DFT results

Within DD-r2SCANH with spin-orbit coupling, Ba₂SrWO₆ (space group C2/m, No. 12) is found to have a computed band gap of 5.28 eV.
LiW4O8 (space group P-4) was studied in r²SCAN, where its formation energy equals -1.92 eV per atom.
Within r2SCAN+rVV10, KPdH₄ (space group Cmcm, No. 63) is found to have a net magnetic moment of 0.00 μB per atom.
Within r²SCAN, SrSiF6 (space group Fm-3m) is found to have a density of 2.77 g/cm³, an energy above competing phases of 42 meV/atom and a cohesive energy of 5.23 eV/atom.
Within r²SCAN, KNi₂S₃ (space group R3̄m, No. 166) is found to have an electronic permittivity of 10.28, a lowest optical vibration at Γ of 60 cm⁻¹ and a highest vibration at Γ, with the longitudinal shift of 382 cm⁻¹.
Li₆Cu₅CoO₁₂ (space group C2/m, No. 12) was studied in r²SCAN (remark: the magnetic order is undecided), where its net magnetic moment equals 0.04 μB per atom.
Within r²SCAN, NbMoH₄ (space group P4/mmm, No. 123) is found to have a net magnetic moment of 0.00 μB per atom.
Within r²SCAN, K2PdBr4 (space group P4/mmm) is found to have a mean electron effective mass of 0.77 electron masses.
Within r²SCAN, CuTlInGa₃ (space group P4/nmm, No. 129) (no spin) is found to have a formation energy of -0.02 eV per atom.
RhHg2 (space group P4/mmm) was studied in r²SCAN, where its volume equals 21.2 Å³ per atom. Experimentally, it has a volume of 20.70 Å³/atom (diffraction).
Within r2SCAN+rVV10, SrMg₂Sb₂ (space group P3̄m1, No. 164) is found to have a computed band gap of 1.30 eV.
Within isotropic Eliashberg theory in PBEsol, niobium monoxide (NbO) (space group Pm3̄m, No. 221) is found to have a superconducting temperature by isotropic Eliashberg theory of 1.4 K. As measured, it has a superconducting temperature of 1.3 K (NaCl type).
LuGaSe₂ (space group R3m, No. 160) was studied in r²SCAN, where its density equals 6.43 g/cm³ and its cohesive energy equals 4.37 eV/atom.
Within HSE, Na₂TiO₃ (space group C2/m, No. 12) (remark: without LO-TO splitting) is found to have a highest zone-center phonon frequency of 820 cm⁻¹.
barium tellurite (BaTeO₃) (space group P1̄, No. 2) was studied in r²SCAN, where its density equals 5.48 g/cm³, its energy above competing phases equals -24 meV/atom and its cohesive energy equals 4.66 eV/atom.
rock-salt neodymium nitride was studied in r²SCAN, where its volume equals 17.2 Å³ per atom. As measured, NdN (Fm-3m) has a volume of 16.87 Å³/atom (diffraction).
Sr₂Pr₅Pt₇ (space group Pnma, No. 62) was studied in r2SCAN+rVV10, from the Fermi surface, where its mean plasma frequency equals 2.52 eV.
Within G0W0 with spin-orbit coupling, lithium thioindate (LiInS₂) (space group Cmmm, No. 65) is found to have a computed band gap of 3.57 eV. Experimentally, LiInS2 (orthorhombic wurtzite-type (beta-NaFeO2 type), Pna21) has a band gap of 3.72 eV (single crystal, 80 K, optical absorption edge).
Li2MgCdSb2 (space group I-42d) was studied in r2SCAN, averaged at 300 K, where its mean hole mass equals 0.40 mₑ.
KLiO (space group Cmce, No. 64) was studied in HSE, where its computed least direct gap equals 4.01 eV, its density equals 2.33 g/cm³ and its energy above competing phases equals 7 meV/atom.
SrAlSi₃ (space group I4mm, No. 107) was studied in r2SCAN, for the best-conducting or the mean polarisation, where its energy of the lowest plasmon for the best-conducting or the mean polarisation equals 14.44 eV.
Within PBEsol with the coupling to phonons, SrIr2GeAs (space group I4mm) is found to have a Sommerfeld coefficient γ of 5.59 mJ/(mol K²).
HfZrO₂Se₂ (space group R3m, No. 160) was studied in an independent-particle absorption spectrum (r2SCAN, shifted to HSE06's gap), where its birefringence at 589 nm equals 0.319, its refractive index at 589 nm equals 2.86 and its computed height of the onset of absorption above the band gap equals 0.27 eV.
Within r²SCAN, Na₃Mg(CO₃)₂Cl (space group Fd3̄, No. 203) (remark: without LO-TO splitting) is found to have a highest zone-center phonon frequency of 1565 cm⁻¹.
CaY₂Se₄ (space group I4̄2d, No. 122) was studied in DD-r2SCANH with spin-orbit coupling, where its computed band gap equals 2.74 eV.
Within r2SCAN+rVV10, Zr₃Al₂C₄ (space group R3̄m, No. 166) is found to have a formation energy of -0.70 eV per atom.
Within PBEsol, harmonic, cobalt diphosphide (CoP₂) (space group Pnnm, No. 58) is found to have a lowest optical phonon at Γ (negative if imaginary) by PBEsol of 220 cm⁻¹, a highest phonon at Γ without the LO shift by PBEsol of 470 cm⁻¹, a lowest phonon among the waves that double the cell (negative if imaginary) by PBEsol of -224 cm⁻¹, a most imaginary phonon (negative, or 0 if there is none) by PBEsol of -224 cm⁻¹ and a top of the phonon spectrum by PBEsol of 478 cm⁻¹.
SrCuSbOS2 (space group P21/m) was studied in r2SCAN+rVV10, where its computed band gap equals 1.55 eV.
Within r2SCAN+D3, CaAlSiH (space group P3̄m1, No. 164) is found to have a formation energy of -0.47 eV per atom.
Cs2AgCuI4 (space group P-4m2) was studied in HSE, where its computed band gap equals 3.30 eV.
CrFe₂Pt (space group P4/mmm, No. 123) was studied in r²SCAN, where its volume equals 13.2 Å³ per atom.
silver oxalate (AgCO₂) (space group C2/m, No. 12) was studied in r2SCAN+D4 (remark: without LO-TO splitting), where its highest zone-center phonon frequency equals 1648 cm⁻¹.